C1 Ge1 Si1 Sn1 in Pmn2$_{1}$, -1.5% uniaxial strain along [100] / PBEsol / a: 3.053 Å / b lattice parameter: 8.579 Å / unit cell dimension c: 5.079 Å / density: 5.778 g/cc / average nearest-neighbor distance: 2.139 Å / minimum distance from Si to its nearest neighbors: 1.861 Å
Cd3 S1 Se1 Te1 in P3m1 / PBE / a: 4.417 Å / unit cell dimension c: 10.85 Å / density: 5.215 g/cc / average nearest-neighbor distance: 2.659 Å
C1 Mo1 N1 Nb1 in P3m1 / PBE / a: 2.932 Å / unit cell dimension c: 5.781 Å / density: 8.290 g/cc / average nearest-neighbor distance: 2.206 Å
Au1 Bi1 Cu1 Sn1 in P3m1 / PBE / a: 4.445 Å / unit cell dimension c: 5.373 Å / density: 10.62 g/cc / average nearest-neighbor distance: 2.738 Å / minimum distance from Cu to its nearest neighbors: 2.627 Å / first-shell Cu bond distance (max.): 2.853 Å
L21 Co$_{2}$FeAl / PBEsol / a: 5.642 Å / density: 7.422 g/cc / average nearest-neighbor distance: 2.443 Å; vs experiment: a = 5.73 Å (Heusler)
S in C2/m / r2SCAN (remark: doubtful) / a: 7.096 Å / unit cell dimension c: 4.828 Å / ⟨d$_{NN}$⟩ (S site, 6-fold coordination): 2.792 Å
C54-TiSi$_{2}$, -1.2% uniaxial strain along [010] / PBE / a: 4.806 Å / b lattice parameter: 8.163 Å / unit cell dimension c: 8.574 Å / density: 4.109 g/cc / average nearest-neighbor distance: 2.542 Å / minimum distance from Si to its nearest neighbors: 2.533 Å; vs experiment: TiSi2 (Fddd): a = 4.8, b = 8.27, c = 8.55 Å (quoted from Rosenkranz and Frommeyer, on the paper's own axes); unstrained TiSi2 (Fddd): density 4.13 g/cm³ (pycnometry)
Ta3Al3C5 in P63/mmc, at 15 GPa / PBEsol / a: 3.188 Å / unit cell dimension c: 26.05 Å / density: 9.906 g/cc / average nearest-neighbor distance: 2.047 Å / minimum distance from C to its nearest neighbors: 1.841 Å / first-shell C bond distance (max.): 2.215 Å
Ge1 O8 Si2 Sn1 in Cmm2, +2.4% uniaxial strain along [100] / PBEsol / a: 6.276 Å / b lattice parameter: 6.289 Å / unit cell dimension c: 5.722 Å / density: 5.522 g/cc / average nearest-neighbor distance: 1.816 Å / minimum distance from Si to its nearest neighbors: 1.775 Å
Bi1 Br4 Li1 in R-3m / PBE+D3(BJ) / a: 4.199 Å / unit cell dimension c: 32.32 Å / density: 5.404 g/cc / average nearest-neighbor distance: 2.877 Å
Nb1 O4 Ti1 in Cmmm, at 4 GPa / PBEsol / a: 6.584 Å / b lattice parameter: 6.716 Å / unit cell dimension c: 2.941 Å / density: 5.230 g/cc / average nearest-neighbor distance: 1.969 Å / ⟨d$_{NN}$⟩ (Ti site, 6-fold coordination): 1.964 Å
fcc Co / LDA / a: 3.437 Å / density: 9.644 g/cc / average nearest-neighbor distance: 2.430 Å; vs experiment: a = 3.554 Å (fcc, powder, in Co-W compact annealed at 800 C, X-ray diffraction), density 8.8 g/cm³ (fcc, 298 K)
Co2 Ni2 Ru1 Si10 in I4mm, at 12 GPa / PBEsol / a: 3.701 Å / unit cell dimension c: 27.05 Å / density: 5.531 g/cc / average nearest-neighbor distance: 2.265 Å
YScInN3 in P3m1, +3% biaxial strain in the (0001) plane / PBE / a: 3.456 Å / unit cell dimension c: 7.917 Å / density: 5.894 g/cc / average nearest-neighbor distance: 2.365 Å / minimum distance from In to its nearest neighbors: 2.386 Å / first-shell In bond distance (max.): 2.431 Å
Fe1 Ni1 Pd1 Pt1 in Pmmm, +0.75% biaxial strain in the (010) plane / PBEsol / a: 3.647 Å / b lattice parameter: 3.754 Å / unit cell dimension c: 3.835 Å / density: 13.16 g/cc / average nearest-neighbor distance: 2.617 Å / minimum distance from Fe to its nearest neighbors: 2.617 Å
Cu2 S1 Se1 in P-6m2 / PBEsol / a: 3.859 Å / unit cell dimension c: 16.69 Å / density: 5.508 g/cc / average nearest-neighbor distance: 2.272 Å
F1 O7 Sb3 in Cmmm / PBE / a: 6.507 Å / b lattice parameter: 10.98 Å / unit cell dimension c: 3.832 Å / density: 6.018 g/cc / average nearest-neighbor distance: 1.984 Å / minimum distance from O to its nearest neighbors: 1.916 Å
Ge4SSe7 in C2, +1% biaxial strain in the (010) plane / r2SCAN / a: 11.21 Å / b lattice parameter: 5.925 Å / unit cell dimension c: 11.32 Å / density: 4.305 g/cc / average nearest-neighbor distance: 2.341 Å / minimum distance from S to its nearest neighbors: 2.249 Å
In3Al3N4P2 in P3m1, at 3 GPa / r2SCAN / a: 3.491 Å / unit cell dimension c: 17.73 Å / density: 4.822 g/cc / average nearest-neighbor distance: 2.098 Å / minimum distance from P to its nearest neighbors: 2.248 Å / first-shell P bond distance (max.): 2.406 Å
Ba1 O2 Pb1 in Pma2 / rev-vdW-DF2 / a: 5.242 Å / b lattice parameter: 5.592 Å / unit cell dimension c: 5.454 Å / density: 7.822 g/cc / average nearest-neighbor distance: 2.348 Å / minimum distance from O to its nearest neighbors: 2.245 Å
SrBaHf2O6 in P4/mmm / LDA / a: 4.090 Å / unit cell dimension c: 8.179 Å / density: 8.228 g/cc / average nearest-neighbor distance: 2.206 Å / minimum distance from Sr to its nearest neighbors: 2.857 Å / first-shell Sr bond distance (max.): 2.892 Å
Ca1 Cl2 in Fm-3m / PBEsol / a: 6.624 Å / density: 2.536 g/cc / average nearest-neighbor distance: 2.868 Å / minimum distance from Cl to its nearest neighbors: 2.868 Å / first-shell Cl bond distance (max.): 2.868 Å; vs experiment: Ca1 Cl2 (hydrophilite, Pnnm): density 2.15 g/cm³
Fe1 Ni6 Pt1 in Pmm2, +1% biaxial strain in the (010) plane / PBEsol / a: 4.119 Å / b lattice parameter: 4.990 Å / unit cell dimension c: 4.390 Å / density: 11.10 g/cc / average nearest-neighbor distance: 2.468 Å / minimum distance from Ni to its nearest neighbors: 2.438 Å
SnGe2Si3N8 in Pm, at 5 GPa / r2SCAN / a: 7.746 Å / b lattice parameter: 3.022 Å / unit cell dimension c: 7.878 Å / density: 4.699 g/cc / average nearest-neighbor distance: 1.763 Å / minimum distance from Si to its nearest neighbors: 1.713 Å
Ni1 Pd1 Si1 in P-62m, +1% biaxial strain in the (11-20) plane / PBE / a: 6.185 Å / unit cell dimension c: 3.537 Å / density: 8.305 g/cc / average nearest-neighbor distance: 2.373 Å / minimum distance from Si to its nearest neighbors: 2.319 Å / first-shell Si bond distance (max.): 2.594 Å
I2 Mg1 in R-3m, -2.4% biaxial strain in the (0001) plane / PBE+D3(BJ) / a: 4.025 Å / unit cell dimension c: 20.81 Å / density: 4.746 g/cc / average nearest-neighbor distance: 2.886 Å / minimum distance from I to its nearest neighbors: 2.886 Å / first-shell I bond distance (max.): 2.886 Å; vs experiment: unstrained I2 Mg1 (C6, P-3m1): density 4.48 g/cm³
Br1 H2 Li1 O1 in Cmcm / PBEsol / a: 8.020 Å / b lattice parameter: 7.841 Å / unit cell dimension c: 7.778 Å / density: 2.848 g/cc / average nearest-neighbor distance: 1.459 Å; vs experiment: a = 8.062, b = 7.994, c = 7.946 Å (diffraction, on the paper's own axes); Br1 H2 Li1 O1 (phase not stated): density 2.51 g/cm³
C1 N6 Si1 W8 in Fmm2, -3% uniaxial strain along [100] / PBEsol / a: 5.640 Å / b lattice parameter: 5.863 Å / unit cell dimension c: 20.60 Å / density: 15.55 g/cc / average nearest-neighbor distance: 2.183 Å / minimum distance from C to its nearest neighbors: 2.249 Å
Cr1 Nd1 O3 in Pm-3m / PBEsol (remark: not the ground state) / a: 3.803 Å / density: 7.371 g/cc / average nearest-neighbor distance: 2.059 Å; vs experiment: a = 3.89 Å (diffraction); Cr1 Nd1 O3 (perovskite, Pnma): density 7.088 g/cm³ (from unit-cell volume)
Al1 As6 Ga3 In2 in P1 / r2SCAN / a: 4.095 Å / b lattice parameter: 6.752 Å / unit cell dimension c: 10.85 Å / density: 5.159 g/cc / average nearest-neighbor distance: 2.481 Å / minimum distance from Ga to its nearest neighbors: 2.445 Å
RbCuAlN2 in P-4m2 / PBE / a: 3.681 Å / unit cell dimension c: 6.337 Å / density: 3.945 g/cc / average nearest-neighbor distance: 2.197 Å
PdAu3 in I4/mmm, -1.5% uniaxial strain along [001] / r2SCAN / a: 4.157 Å / unit cell dimension c: 7.807 Å / density: 17.16 g/cc / average nearest-neighbor distance: 2.851 Å / minimum distance from Pd to its nearest neighbors: 2.851 Å / first-shell Pd bond distance (max.): 2.940 Å